DFT-r2SCAN run on BaSr2Ga3Sn3H3 (space group R3) finished: volume = 22.8 Å³/atom
PET-OMat-S (machine-learned potential) run on Mg3La (space group Pm-3m) finished: volume = 28.1 Å³/atom; vs measured: Mg3La (Fm-3m): volume = 26.16 Å³/atom (diffraction)
DFT-PBEsol run on ordered Cd0.75Zn0.25Se (space group R3m) finished: volume = 26.6 Å³/atom
r2SCAN+D3(BJ)-ATM run on Ti2Pd2LiAg (space group Amm2) finished: volume = 15.4 Å³/atom
CHGNet 0.3.0 (machine-learned potential) run on double perovskite Ba2ScNbO6 (space group Fm-3m) finished: volume = 14.5 Å³/atom
DFT-PBEsol run on Zr2AgAuZn2 (space group P-6m2), pressure: 7.5 GPa finished: volume = 16.3 Å³/atom
DFT-r2SCAN run on Sc2Mn2RuSn (space group C2/m) finished: volume = 17.4 Å³/atom
DFT-PBEsol run on FePdP (space group P4/nmm) finished: volume = 12.3 Å³/atom
DFT-r2SCAN run on Rh3Ge2 (space group P-3m1) finished: volume = 15.0 Å³/atom
r2SCAN-L run on BZO (BaZrO3) (space group I4/mcm), -3% biaxial strain parallel to (001) finished: volume = 14.3 Å³/atom; vs measured: unstrained BaZrO3 (Pm-3m): volume = 14.73 Å³/atom (diffraction)
DFT-r2SCAN run on Ba2Ga2Al2Se7S (space group Cm) finished: volume = 28.9 Å³/atom
DFT-r2SCAN run on Al3AsSb2 (space group P3m1), pressure: 0.5 GPa finished: volume = 27.0 Å³/atom